Crystal  Symmetry  Case  Functional  Remark  Result  lab value
hexagonal Ti4GeC2P  P-6m2  neutral C interstitial, 32-atom cell, from the pure elements  r2SCAN+D3(BJ)  -  ΔE_f 2.06 eV  -
IrAu2Zn5  I4/mmm  -  MACE-MPA-0 (machine-learned potential)  -  volume per atom 15.0 Å^3/atom  -
monoclinic BaAg2TiF8  P2/m  Ga atom occupying a Ti lattice site, 1 in 4  DFT (r2SCAN)  -  lattice parameter a 4.556 angstrom; lattice parameter b 7.534 angstrom; length of lattice vector c 5.427 angstrom; doped-site bond distance d_avg, averaged over the 6 nearest neighbours 1.908 angstrom; atomic volume change ΔΩ/Ω_0 -1.874 %  -
chalcopyrite cadmium germanium arsenide  -  N atom occupying an As lattice site, 1 in 16  hybrid DFT (HSE06)  -  computed maximum gap around the Fermi energy 0.376 eV; computed E_gap (HOMO-LUMO) 0.376 eV  undoped CdGeAs2 (I-42d): band gap = 0.57 eV
W2TlInO2Br8  P-1  -  r2SCAN+rVV10  -  enthalpy of formation -1.18 eV/atom  -
monoclinic Si8C2Sn3Ge3  C2  -  HLE17  -  density of states within about 0.4 eV of the Fermi energy 0.081 states/eV per atom  -
monoclinic TaNbO5  Cm  -  MACE-MPA-0 (machine-learned potential)  -  Voigt–Reuss–Hill shear modulus 25.72 GPa; isotropic Young's modulus in the Voigt–Reuss–Hill (VRH) scheme 68.45 GPa; alloy formation enthalpy from the C2/m parent compounds Ta2O5 and Nb2O5 -3.243 meV per atom; VRH Poisson's ratio 0.330; longitudinal acoustic velocity (polycrystalline average) 4.817 km s⁻¹; transverse sound velocity v_t of the polycrystalline aggregate 2.424 km s⁻¹  -
stishovite (silica)  -  (001) surface, 9.4 Å film  r2SCAN+D3(BJ)  -  γ_surf 3.23 J/m²  SiO2 (amorphous): mean surface energy = 0.27 J/m² (surface enthalpy)
MgYRh  P31m  Zr substituting for Y, 1 in 9  PET-OMat-S (machine-learned potential)  -  ΔE_sub 0.49 eV  -
trigonal Mg7In2  P-31m  (11-20) surface, 5.5 Å film  PBEsol+D3(BJ)  doubtful: the cells may differ in a second way, such as a distortion that only some of them made, so their differences needn't come from the stated change  density of states within about 0.2 eV of the Fermi energy 0.392 states/eV per atom  -
tetragonal PtAlO4  I41md  F atom occupying an O lattice site (next to 2 Al and 1 Pt), 1 in 16  SevenNet-0 (machine-learned potential)  -  ΔE_sub -1.92 eV  -
tetragonal Ag2Cu3  P4/nmm  (100) surface, 11.5 Å film  DFT (PBEsol)  -  γ_surf 1.51 J/m²  -
GdNi2  Fd-3m  -  PBEsol+DMFT  -  largest local d moment surviving at long times in the paramagnet 0.052 μ_B; max. instantaneous d moment 1.025 μ_B  -
Ag3Cu  P4/nmm  (100) surface, 4.3 Å film  DFT (PBEsol)  doubtful  work function Φ 4.39 eV  -
orthorhombic La2CoPtGe4  Amm2  (010) surface, 10.7 Å film  HISS  -  computed band gap E_g 0.00 eV  -
tetragonal Ir2CoNi  I4/mmm  Zn atom occupying a Ni lattice site, 1 in 8  HISS  doubtful  M_tot per cell 43.03 μ_B  -
ScAlO3  -  (010) film, about 8 Å thick (on the ordered crystal's own axes), with In for the outermost Sc  DFT (LDA)  -  ionization potential 5.93 eV  -
HfPtCuIn  F-43m  (110) surface, 4.6 Å film  DFT (PBEsol)  -  work function Φ 4.42 eV  -
orthorhombic CuBiS2  Fdd2  (010) surface, 9.7 Å film  hybrid DFT (HSE06)  doubtful: the cells may differ in a second way, such as a distortion that only some of them made, so their differences needn't come from the stated change  computed band gap E_g 1.75 eV  bulk CuBiS2 (Pnma): band gap = 1.65 eV (approximate value)
Cu2SnCl6  R-3  -  r2SCAN+D3(BJ)  -  enthalpy of formation -0.93 eV/atom  -
tetragonal SnSiO4  I41md  -  mBJ  -  electron effective mass 0.35 m_e  -
Fe2PtPdSi2  P4mm  Cr substituting for Fe, 1 in 8  rMS-RPBEl  doubtful: it includes the strain energy of another functional's geometry  ΔE_sub 0.51 eV  -
orthorhombic SrMgZn2F8  Cmmm  (010) surface, 10.6 Å film  vdW-DF  -  ionization potential 7.61 eV  -
Ag7Cu2  C2/m  neutral Ag interstitial, 36-atom cell  hybrid DFT (HSE06)  -  density of states within about 0.4 eV of the Fermi energy 0.205 states/eV per atom  -
Ga2TeS  -  Sn atom occupying a Ga lattice site (next to 1 Ga and 3 Te) in a sheet, 1 in 18  HSEsol  doubtful  M_tot per cell 1 μ_B  -
monoclinic Sn4Ge3Si5  Pm  Pb atom occupying a Sn lattice site (next to 2 Si and 2 Sn), 1 in 8  mBEEF  doubtful: it includes the strain energy of another functional's geometry  ΔE_sub 0.49 eV  -
tetragonal Rb2CaCl2I2  I4/mmm  neutral Rb interstitial, 35-atom cell, from the pure elements  DFT (r2SCAN)  -  ΔE_f 1.80 eV  -
Zr4Se3Te5  Pm  -  MS0  doubtful: it includes the strain energy of another functional's geometry  enthalpy of formation -1.11 eV/atom  -
UFe2Si2  I4/mmm  (100) surface, 3.9 Å film  vdW-DF-cx+SOC  -  work function Φ 4.49 eV  -
Ba4Au2S4BrCl  P2/m  -  B3PW91  doubtful: it includes the strain energy of another functional's geometry  alloy formation enthalpy from the R-3m parent compounds Ba2AuS2Br and Ba2AuS2Cl 23.20 meV per atom  -
delafossite KCeS2  -  -  r2SCANh  -  computed E_gap (HOMO-LUMO) 1.790 eV; largest on-site spin moment 0.984 μ_B  ordered moment = 0.32 μB (delafossite, rhombohedral, for Ce, 0.072 K, neutron powder diffraction)
monoclinic AgBrCl  P21/m  two-dimensional crystal, 1 layer  rVV10  -  density of states within about 0.2 eV of the Fermi energy 1.091 states/eV per atom  -